HSE06 gives Co2PtNi (I4/mmm) (-3% equibiaxial strain in (100)) a density of electronic states g(E) within roughly 0.2 eV on either side of the Fermi level of 0.453 states/eV per atom, an electron spin polarization in an energy window around E_F of -56.73 %, a maximum local spin moment of 2.305 μ_B, a total energy per atom referenced to zero strain of 10.44 meV/atom and a direction-averaged in-plane stress σ_ip (positive for tension) of -4.609 GPa. r²SCAN+rVV10 predicts that Ni2AlSi (Fm-3m) has a density of electronic states g(E) within roughly 0.2 eV on either side of the Fermi level of 0.275 states/eV per atom and a Fermi velocity averaged over the Fermi surface of 8.429 10⁵ m/s. SCAN gives MgLaIr2Ge2 (P-3m1) a density of electronic states g(E) within roughly 0.2 eV on either side of the Fermi level of 0.484 states/eV per atom. PBEsol gives Hf2InB2 (Cmmm) a density of electronic states g(E) within roughly 0.2 eV on either side of the Fermi level of 0.308 states/eV per atom, a G_Hill of 84.92 GPa, a Hill-averaged Young's modulus of 207.6 GPa, an unscreened plasma energy averaged over polarisation directions of 4.356 eV, a direction-averaged resistivity scaling figure of merit (ρ_0λ) of 16.01 10⁻¹⁶ Ω m² and a ν (Hill average) of 0.223. HSE06 predicts that NiAs-type TiS (-3.6% [1-100] uniaxial strain) has a density of electronic states g(E) within roughly 0.2 eV on either side of the Fermi level of 0.261 states/eV per atom, a Fermi velocity averaged over the Fermi surface of 3.679 10⁵ m/s, a total energy per atom referenced to zero strain of 9.194 meV/atom and a uniaxial stress σ (positive in tension) of -7.133 GPa. HSE06+D3(BJ) predicts that Nb3Te2 (I4/mmm) (-2% biaxial strain in the (001) plane) has a density of electronic states g(E) within roughly 0.2 eV on either side of the Fermi level of 0.441 states/eV per atom, a total energy per atom referenced to zero strain of 17.43 meV/atom and a direction-averaged in-plane stress σ_ip (positive for tension) of -6.399 GPa. r²SCAN+SOC gives LaGa3 (Pmmn) a density of electronic states g(E) within roughly 0.2 eV on either side of the Fermi level of 0.252 states/eV per atom. HSE06 gives InGa3NAs3 (Pm) (+2% biaxial strain in the (010) plane) a density of electronic states g(E) within roughly 0.2 eV on either side of the Fermi level of 0.022 states/eV per atom, a total energy per atom referenced to zero strain of 9.338 meV/atom and a direction-averaged in-plane stress σ_ip (positive for tension) of 3.520 GPa. r²SCAN+D4 predicts that In3GaAlSb5 (R3m) has a density of electronic states g(E) within roughly 0.2 eV on either side of the Fermi level of 0.023 states/eV per atom. LDA predicts that CaZr2Ni2 (I4/mmm) (lattice parameters set to CaZr2Ir2 values) has a density of electronic states g(E) within roughly 0.2 eV on either side of the Fermi level of 0.842 states/eV per atom. r2SCAN gives Sc4Co (I4/m) (+1% biaxial strain in the (100) plane, other dimensions held) a density of electronic states g(E) within roughly 0.2 eV on either side of the Fermi level of 1.101 states/eV per atom, a total energy per atom referenced to zero strain of 2.035 meV/atom and a direction-averaged in-plane stress σ_ip (positive for tension) of 1.540 GPa. WC predicts that MoRu2 (P-6m2) has a density of electronic states g(E) within roughly 0.2 eV on either side of the Fermi level of 0.920 states/eV per atom. PBEsol+SOC predicts that Ti2Zn (P6_3/mmc) (lattice parameters set to Ti2Al values) has a density of electronic states g(E) within roughly 0.2 eV on either side of the Fermi level of 1.656 states/eV per atom, a maximum local spin moment of 0.287 μ_B and a largest magnitude of the atomic orbital moment μ_L of 0.005 μ_B. r2SCAN predicts that NiGe (Pmmn) (lattice parameters set to NiSi values) has a density of electronic states g(E) within roughly 0.2 eV on either side of the Fermi level of 0.254 states/eV per atom and a Fermi velocity averaged over the Fermi surface of 6.742 10⁵ m/s. HSE06 predicts that Ta2RuCu (Cmmm) has a density of electronic states g(E) within roughly 0.2 eV on either side of the Fermi level of 0.473 states/eV per atom and a Fermi velocity averaged over the Fermi surface of 6.089 10⁵ m/s. PBEsol predicts that Pb2SiGe2 (Cm) has a density of electronic states g(E) within roughly 0.2 eV on either side of the Fermi level of 0.178 states/eV per atom, a G_Hill of 21.22 GPa, a Hill-averaged Young's modulus of 55.37 GPa, a ν (Hill average) of 0.304, an isotropic aggregate V_P of 3.318 km/s and a shear sound speed (polycrystalline) of 1.759 km/s. PBEsol+D3(BJ) gives Au5AgSi (P4/mmm) (remark: doubtful) a density of electronic states g(E) within roughly 0.2 eV on either side of the Fermi level of 0.337 states/eV per atom. PBEsol predicts that AuAsTe4 (C2/m) (pressurized to 6 GPa) has a density of electronic states g(E) within roughly 0.2 eV on either side of the Fermi level of 0.432 states/eV per atom. optB88-vdW predicts that WCo2B4 (Immm) has a density of electronic states g(E) within roughly 0.2 eV on either side of the Fermi level of 0.251 states/eV per atom. WC gives YCo3B2 (P6/mmm) (on the lattice of ScCo3B2) a density of electronic states g(E) within roughly 0.2 eV on either side of the Fermi level of 0.523 states/eV per atom and a maximum local spin moment of 0.000 μ_B. PBEsol gives IrRu (Pm-3m) a density of electronic states g(E) within roughly 0.2 eV on either side of the Fermi level of 1.906 states/eV per atom, a Fermi velocity averaged over the Fermi surface of 3.232 10⁵ m/s, an electron spin polarization in an energy window around E_F of 10.46 % and a maximum local spin moment of 0.418 μ_B. vdW-DF3-opt1 predicts that PtAu2 (P-3m1) has a density of electronic states g(E) within roughly 0.2 eV on either side of the Fermi level of 0.408 states/eV per atom and a Fermi velocity averaged over the Fermi surface of 8.294 10⁵ m/s. r²SCAN+rVV10 gives D03 Fe3Ge a density of electronic states g(E) within roughly 0.2 eV on either side of the Fermi level of 0.788 states/eV per atom, a Fermi velocity averaged over the Fermi surface of 3.570 10⁵ m/s, an electron spin polarization in an energy window around E_F of -51.56 % and a maximum local spin moment of 2.659 μ_B. When Fe3Ge (Pm-3m) is measured, the ordered moment is 2.2 μB (for Fe, magnetization and Mossbauer spectroscopy). LDA (VWN) predicts that CoCuAl (P4/nmm) has a density of electronic states g(E) within roughly 0.2 eV on either side of the Fermi level of 0.772 states/eV per atom, an electron spin polarization in an energy window around E_F of -55.58 % and a maximum local spin moment of 1.277 μ_B. HISS predicts that Hf2GaN (P63/mmc) (+1.5% uniaxial strain along [1-100]) (remark: doubtful) has a density of electronic states g(E) within roughly 0.2 eV on either side of the Fermi level of 0.255 states/eV per atom. r2SCAN gives Ag2HgGeS2Te2 (Fmm2) a density of electronic states g(E) within roughly 0.2 eV on either side of the Fermi level of 0.045 states/eV per atom. PBEsol+U gives BaYB2O6 (R-3) a density of electronic states g(E) within roughly 0.2 eV on either side of the Fermi level of 0.851 states/eV per atom. vdW-DF3-opt2 gives La4Zn3Ga (R-3m) a density of electronic states g(E) within roughly 0.2 eV on either side of the Fermi level of 1.069 states/eV per atom. N12 gives Ti2WAl3 (Cmmm) a density of electronic states g(E) within roughly 0.2 eV on either side of the Fermi level of 0.675 states/eV per atom. rVV10 gives 3R-TaS2 (R3m) (+2% equibiaxial strain in (0001)) a density of electronic states g(E) within roughly 0.2 eV on either side of the Fermi level of 0.888 states/eV per atom, a Fermi velocity averaged over the Fermi surface of 2.272 10⁵ m/s, a total energy per atom referenced to zero strain of 12.02 meV/atom and a direction-averaged in-plane stress σ_ip (positive for tension) of 4.629 GPa. rSCAN gives ZrS (P4/nmm) (-1.6% biaxial strain in the (110) plane) a density of electronic states g(E) within roughly 0.2 eV on either side of the Fermi level of 0.634 states/eV per atom, a total energy per atom referenced to zero strain of 9.608 meV/atom and a direction-averaged in-plane stress σ_ip (positive for tension) of -5.491 GPa. r²SCAN+SOC predicts that In2Al2NSb3 (P-4m2) has a density of electronic states g(E) within roughly 0.2 eV on either side of the Fermi level of 0.081 states/eV per atom.